Simulation summary

PBEsol predicts that HfTi2NbO8 (Imm2) has an average volume per atom of 11.2 Å3/atom.
vdW-DF-cx gives PtNi2GeSi2 (Pm) an average volume per atom of 13.2 Å3/atom.
r²SCAN gives ordered Hf0.25Zr0.25Ti0.5Si (Pmmm) (under 20 GPa) an average volume per atom of 14.2 Å3/atom.
EAM (force field) predicts that CoNi (P4/mmm) has an average volume per atom of 11.3 Å3/atom.
PBE predicts that In2Ga3AlN6 (Cm) (-1.2% biaxial strain in the (100) plane) has an average volume per atom of 12.7 Å3/atom.
PBEsol predicts that ordered Sn0.5Ge0.25Si0.25O2 (Cmmm) ([010] axis strained uniaxially by +1.5%) has an average volume per atom of 10.5 Å3/atom.
PBEsol gives LiZnP (F-43m) ([110] axis strained uniaxially by +0.75%) an average volume per atom of 15.3 Å3/atom. When unstrained LiZnP (F-43m) is measured, the volume is 16.08 Å³/atom (diffraction).
PET-OMat-S+D3(BJ) (machine-learned potential) predicts that HfZrSnSe6 (P3m1) (+1% biaxial strain in the (0001) plane) has an average volume per atom of 25.2 Å3/atom.